Simulation summary

An isolated Cu impurity in C2 Hf1 Ta1 (space group R-3m) was studied in r2SCAN, where its solution energy of Cu relative to its pure element equals 2.70 eV, its solution energy of Cu at the solubility limit equals 2.70 eV, its relaxation volume of the Cu solute equals 8.6 Å3 and its enthalpy of solution at saturation relative to that from the pure element equals 0.00 eV.
Within G0W0 with spin-orbit coupling, barium disulfide (BaS2) (space group C2/c) is found to have a calculated electronic band gap of 3.51 eV. As measured, BaS2 (C2/c) has a band gap of 2.72 eV (nanostructure, diffuse reflectance).